r2SCAN gives V2GdK3O8 (space group P2_1/m) an electron occupation of the 3d subshell per vanadium atom of 3.0, a centroid of the occupied V 3d PDOS (E_VBM = 0) of -2.82 eV, an electron occupation of the 2p subshell per oxygen atom of 4.9 and a centroid of the occupied O 2p PDOS (E_VBM = 0) of -1.73 eV.
r2SCAN gives RaPaP2O8 (space group C2/c) a net magnetization of 0.00 μB/atom.
r2SCAN predicts that SnGa6Zn2 (space group P4/mmm) has an ε_2^inter(3 eV) of 6.4 and an ε_2^inter(5 eV) of 1.5.
HSE06 predicts that Y2Au2Sn (space group P42/mnm) has a calculated band-gap energy of 0.00 eV.
r2SCAN gives Sc4La5 (space group I4/mmm) a La 5d partial density of states at the Fermi level per eV per La atom of 1.20, a La 4f partial density of states at the Fermi level per eV per La atom of 0.16 and a Sc 3d partial density of states at the Fermi level per eV per Sc atom of 1.06.
r2SCAN gives BiSn2In6 (space group C2/c) a ρλ along the worst axis of 21.4 ×10⁻¹⁶ Ω m².
r2SCAN+U gives Sc2AlVO6 (space group R3) a mean atomic volume of 10.3 Å³ per atom.
r2SCAN+rVV10 predicts that CaNa3Rb3Br8 (space group R-3m) has a formation energy of -1.96 eV atom⁻¹.
r2SCAN gives NbRuSr2O6 (space group I4/m) a formation energy of -2.69 eV atom⁻¹.
r2SCAN predicts that Zr2MnFe (space group P4/mmm) has an electronic density of states at the Fermi level N(E_F) of 0.95 per eV per atom.
r2SCAN gives Sr3Au4Zn2 (space group C2/m) a plasma frequency ω_p of 4.20 eV, a root-mean-square Fermi velocity of 5.99 ×10⁵ m/s, a resistivity–mean free path product (ρλ) of 18.1 ×10⁻¹⁶ Ω m², a smallest principal plasma frequency of 3.29 eV, a largest intraband plasma frequency of 5.02 eV and a product of resistivity and electron mean free path along the most favourable axis of 13.4 ×10⁻¹⁶ Ω m².
r2SCAN gives Ca2Ag2Sn3 (space group Cmcm) a formation energy of -0.46 eV atom⁻¹.
HSE06 predicts that UHg2KCl6 (space group Fm-3m) has a calculated minimum vertical gap between the valence and conduction bands of 1.88 eV.
r2SCAN gives Rh5LaSrAs2 (space group P4/mmm) a real permittivity ε′ at 633 nm of -6.3 and an imaginary part of the dielectric function at 633 nm of 19.
r2SCAN predicts that In2Mg2Sr2Ba (space group R-3m) has a Ba 5d partial density of states at the Fermi level per eV per Ba atom of 0.31, a Sr 4d partial density of states at the Fermi level per eV per Sr atom of 0.45, an In 5s partial density of states at the Fermi level per eV per In atom of 0.008 and an In 5p partial density of states at the Fermi level per eV per In atom of 0.34.
r2SCAN+rVV10 predicts that RbCsSiTeSeS (space group C2/m) has a mean atomic volume of 35.8 Å³ per atom.
r2SCAN+U predicts that PtFeMg2O6 (space group R3) has a Fe magnetic moment of 3.87 μB and a Pt magnetic moment of -0.22 μB.
r2SCAN gives Zn5Pd2Y (space group Immm) a plasma frequency ω_p of 5.45 eV, a root-mean-square Fermi velocity of 7.25 ×10⁵ m/s, a resistivity–mean free path product (ρλ) of 12.5 ×10⁻¹⁶ Ω m², a smallest principal plasma frequency of 4.71 eV, a largest intraband plasma frequency of 5.95 eV and a product of resistivity and electron mean free path along the most favourable axis of 10.5 ×10⁻¹⁶ Ω m².
r2SCAN gives SiO2 (space group I-42d) a Si-site V_zz of -0.054 ×10²¹ V/m², a (V_xx − V_yy)/V_zz at the Si site of 0.00, an O-site V_zz of 9.11 ×10²¹ V/m², a (V_xx − V_yy)/V_zz at the O site of 0.17, an O quadrupolar coupling magnitude of 5.64 MHz and a maximum oxygen nuclear quadrupole resonance (NQR) frequency of 1.68 MHz. Experiment gives SiO2 (P41212) a field gradient asymmetry of 0.125 (for O) and a quadrupole coupling of 5.3 MHz (for O, for ¹⁷O).
HSE06 gives TaAm2AlO6 (space group I4/m) a calculated band-gap energy of 1.31 eV.
r2SCAN gives SnAg4Sr2Ge3 (space group P-4m2) a ρλ along the worst axis of 20.3 ×10⁻¹⁶ Ω m².
r2SCAN predicts that ZnAu4Y (space group C2/m) has an Y-site V_zz of -3.07 ×10²¹ V/m², a (V_xx − V_yy)/V_zz at the Y site of 0.01, a Zn-site V_zz of 4.16 ×10²¹ V/m², a (V_xx − V_yy)/V_zz at the Zn site of 0.51, a Zn quadrupolar coupling magnitude of 12.3 MHz and a maximum zinc nuclear quadrupole resonance (NQR) frequency of 3.52 MHz.
r2SCAN gives Mg2In6Ga (space group C2/m) a plasma frequency ω_p of 7.39 eV, a root-mean-square Fermi velocity of 11.4 ×10⁵ m/s, a resistivity–mean free path product (ρλ) of 10.7 ×10⁻¹⁶ Ω m², a smallest principal plasma frequency of 7.05 eV, a largest intraband plasma frequency of 7.55 eV and a product of resistivity and electron mean free path along the most favourable axis of 10.1 ×10⁻¹⁶ Ω m².
r2SCAN+rVV10 gives BaSbS2F (space group P-1) a stiffness matrix element C45 of 0.0 GPa, a stiffness matrix element C46 of 1.4 GPa and a stiffness matrix element C56 of 0.1 GPa.